MgPt4Ni2Pd2 [Imm2] | r2SCAN meta-GGA | formation energy: -0.24 eV/atom
Na₂BaSrB₂O₆ [C2/m, #12], C2/m ordering, 40% unlike pairs | PBE0-1/3 (remark: doubtful: it includes the strain energy of another functional's geometry) | energy relative to the Cm order: -0.276 meV/atom
CsKLaBiSe₄ [P2/m, #10] | r²SCAN+D3(BJ) | calculated band gap: 2.08 eV
MgCd2Hg2Te5 [I-4m2], +1% uniaxial strain along [001] | DFT (PBEsol) | energy relative to the unstrained cell: 0.230 meV/atom | uniaxial stress, positive in tension: 0.224 GPa
MgCd₄S₃Se₂ [C2/m, #12] | HSE06 hybrid DFT | calculated band gap: 0.93 eV
Pd₆Cd [R3̄, #148] | MACE-MPA-0 (machine-learned potential) (remark: doubtful: the cell is unstable against strain in DFT) | elastic constant C11: 232.5 GPa | elastic constant C12: 118.0 GPa | elastic constant C13: 79.95 GPa | elastic constant C33: 247.6 GPa | elastic constant C44: 23.33 GPa
HgMg4Se2Te3 [R3m], +1.6% uniaxial strain along [11-20] | DFT (PBEsol) | volume: 30.9 Å³/atom
H8TiN2F6 [P-3m1] | r²SCAN+D3(BJ) | volume: 8.1 Å³/atom; vs observed: volume = 8.39 Å³/atom (diffraction)
Ga₃BN₃P [Cm, #8], under 6 GPa | PET-OMat-S (machine-learned potential) | volume: 11.6 Å³/atom
TaWSi₂C₄ [P3m1, #156] | r2SCAN meta-GGA | density of states within about 0.2 eV of the Fermi level: 0.284 states/eV per atom
Zr₄NiPt₃Ge₄ [Pm, #6], under uniaxial strain of -3% in the [010] direction | r2SCAN meta-GGA | lattice constant a: 6.743 Å | lattice constant b: 3.838 Å | lattice constant c: 7.689 Å | density: 10.84 g/cm³ | mean distance to the nearest neighbour: 2.569 Å | shortest distance from Pt to its first shell of neighbours: 2.487 Å
Hg₃Zn₃SSe₅ [P3m1, #156] | PET-MAD-S 1.6 (machine-learned potential) | formation energy: -0.53 eV/atom
Ta7Mo [I4/mmm], +1% biaxial strain in the (001) plane | PET-OMat-S (machine-learned potential) | energy relative to the unstrained cell: 1.888 meV/atom | mean in-plane stress, positive in tension: 1.676 GPa
PbMoF6 [P312], -1.5% uniaxial strain along [0001] | r2SCAN meta-GGA | largest spin moment on one atom: 1.713 μB | energy relative to the unstrained cell: 0.161 meV/atom | uniaxial stress, positive in tension: -0.380 GPa
CuInSe₂ [Cmmm, #65], P2/m ordering, 67% unlike pairs | r2SCAN meta-GGA (remark: doubtful: it includes the strain energy of another functional's geometry) | energy relative to the R-3m order: 23.34 meV/atom
LaNiNb₂O₇I [P4/mmm, #123] | DFT (PBEsol) | formation energy: -2.54 eV/atom